Rb₂FeAuCl₆ (rubidium iron gold chloride) [#139]
functional: r²SCAN+U+rVV10
magnetic moment: 0.00 μB per atom

antifluorite Be₂C
functional: r²SCAN+rVV10
static dielectric constant: 14.5

LuCu₅S₄ (lutetium copper sulfide) [#160]
functional: HSE06
formation energy: -0.77 eV per atom

intermetallic Zr₃Be₅Zn [#8]
functional: r2SCAN
magnetic moment: 0.00 μB per atom

Sc2FeCo3 [R-3m]
functional: PBE
largest atomic moment: 2.17 μB
magnetisation: 0.63 T
size of the spin polarisation at Fermi level: 44 %
lead of parallel spins over the best other order: 29.6 meV per magnetic atom

K₃MnO₄ (potassium manganese oxide) [#121]
functional: r²SCAN+U
largest atomic moment: 1.57 μB
magnetisation: 0.00 T
lead of parallel spins over the best other order: -1 meV per magnetic atom

NpAsS [P21/m]
functional: r2SCAN
remark: the magnetic order is undecided
magnetic moment: 1.32 μB per atom

intermetallic GdPt₇ [#225]
functional: PBE
magnetic moment: 0.87 μB per atom

AgFeBr₄ (silver iron bromide) [#112]
functional: r²SCAN+U+rVV10
formation energy: -0.55 eV per atom

ordered Zr₁.₅Ti₀.₅Rh [#42]
functional: the learned potential PET-MAD, at its own relaxed structure and not DFT's
volume, as a learned potential alone relaxes it: 19.03 Å³ per atom
formation energy, as a learned potential alone relaxes it: -0.553 eV per atom
energy above rivals, as a learned potential alone relaxes it: 68 meV per atom

MnFeRhSi (manganese iron rhodium silicide) [#216]
functional: r2SCAN
formation energy: -0.42 eV per atom

TlInTe₂ (thallium indium telluride) [#119]
functional: r2SCAN
volume: 35.7 Å³ per atom
experiment: TlInTe2 (I4/mcm): volume 32.28 Å³/atom (diffraction)

NaLaMg₇As₆ (sodium lanthanum magnesium arsenide) [#146]
functional: HSE06
calculated least direct gap: 2.04 eV

Li9Fe5O14 [P1]
functional: r²SCAN+U
formation energy: -1.78 eV per atom

HSF [#4]
functional: r²SCAN+D4
volume: 12.3 Å³ per atom

intermetallic NbAu₅Ga₂ [#55]
functional: r2SCAN
shear modulus: 33 GPa
Young's modulus: 90 GPa